Simulation summary

r2SCAN predicts that tetragonal CoLaNiSn2 (P4/nmm, no. 129) has a volume of 20.4 A^3/atom.
r2SCAN gives tetragonal Cu2InY2 (P4/mbm, no. 127) (+2.4% [110] uniaxial strain) a volume of 21.3 A^3/atom.
PBEsol gives tetragonal dimanganese boride (I4/mcm, no. 140) (-1.5% [100] uniaxial strain) a volume of 8.5 A^3/atom. Experimentally, unstrained Mn2B (I4/mcm) has a volume of 9.29 Å³/atom (diffraction).
MACE-MPA-0 (machine-learned potential) predicts that monoclinic BaCaSe3Zn (P2_1/m, no. 11) has a volume of 28.3 A^3/atom.
rVV10 predicts that monoclinic C4Cl6 (C2/m, no. 12) has a volume of 23.8 A^3/atom.
PET-OMat-S (machine-learned potential) predicts that Nb8Mo (I4/mmm) has a volume of 18.0 A^3/atom.
MS-PBEl predicts that NiPdHg2 (P4/mmm) has a volume of 16.3 A^3/atom.
PBEsol gives monoclinic Bi3S2Te2 (C2/m, no. 12) a volume of 32.4 A^3/atom.
r2SCAN gives hexagonal As2Ba2CuLi (P-6m2, no. 187) a volume of 26.0 A^3/atom.
PBEsol gives trigonal Cu2P2U (P-3m1, no. 164) (biaxially strained by +2.25% in the (10-10) plane) a volume of 16.6 A^3/atom.
HSE06 gives LaFeO3 (Imma) a volume of 12.1 A^3/atom. In experiments on LaFeO3 (Pnma), the volume is 12.14 Å³/atom (275 K, diffraction).
PBEsol predicts that FeSi-type SbZr has a volume of 22.1 A^3/atom.
r2SCAN gives monoclinic Al4GaN8Sc3 (Cm, no. 8) (biaxially strained by -1% in the (010) plane) a volume of 11.8 A^3/atom.
r2SCAN predicts that rhombohedral KTe2Zr (R3m, no. 160) has a volume of 31.6 A^3/atom.
rVV10 predicts that triclinic C18H10F6 (P-1, no. 2) (external pressure of 4 GPa) has a volume of 8.5 A^3/atom. Measurements on C18H10F6 (P-1) at ambient pressure find a volume of 10.45 Å³/atom (183 K, diffraction).
PBEsol gives WMoRuNi (Pmm2) (+1.6% uniaxial strain along [010]) a volume of 13.8 A^3/atom.
PBEsol gives Sc2Ti3N4 (P-3m1) a volume of 11.0 A^3/atom.
PBEsol gives L10 martensite FeGaNi2 a volume of 11.3 A^3/atom.
PBEsol predicts that Ce2MnIr4As3 (P-4m2) (remark: not the ground state) has a volume of 17.3 A^3/atom.
PBEsol predicts that monoclinic HgMgSe4Sn2 (P2/m, no. 10) has a volume of 24.1 A^3/atom.
EAM (force field) predicts that orthorhombic AlFe5Ti6 (Immm, no. 71) (external pressure of 4 GPa) has a volume of 14.1 A^3/atom.
PBEsol gives orthorhombic NiRhV2 (Cmcm, no. 63) (+3% [100] uniaxial strain) a volume of 12.5 A^3/atom.
HSE06 predicts that monoclinic LiMgNaSe4Zr (P2/m, no. 10) (-1.5% [100] uniaxial strain) has a volume of 21.7 A^3/atom.
PBEsol predicts that monoclinic CoIr2RhY2 (C2/m, no. 12) has a volume of 16.6 A^3/atom.
PBEsol predicts that tetragonal Ba3O24Sr5Ti8 (P4/mmm, no. 123) has a volume of 12.1 A^3/atom.
GFN1-xTB (tight binding) gives orthorhombic AlAs4Ga5P2 (Pmm2, no. 25) a volume of 23.1 A^3/atom.
r2SCAN gives NbIr2Co (P4/mmm) a volume of 13.9 A^3/atom.
r2SCAN predicts that monoclinic Hf2Rh3RuZr2 (Pm, no. 6) (Amm2-type order, 40% pairs of dissimilar atoms) has a volume of 17.7 A^3/atom.
HSE12+SOC predicts that hexagonal Ag3Pt (P6_3/mmc, no. 194) (initial symmetry P63/mmc) has a volume of 18.6 A^3/atom.
PBEsol predicts that trigonal CMo3N3Nb (P3m1, no. 156) has a volume of 10.2 A^3/atom.
MACE-MPA-0 (machine-learned potential) gives orthorhombic MoPd5 (Cmmm, no. 65) a volume of 15.3 A^3/atom.
AM05 predicts that orthorhombic Al5CoPtTa (Pmm2, no. 25) has a volume of 14.3 A^3/atom.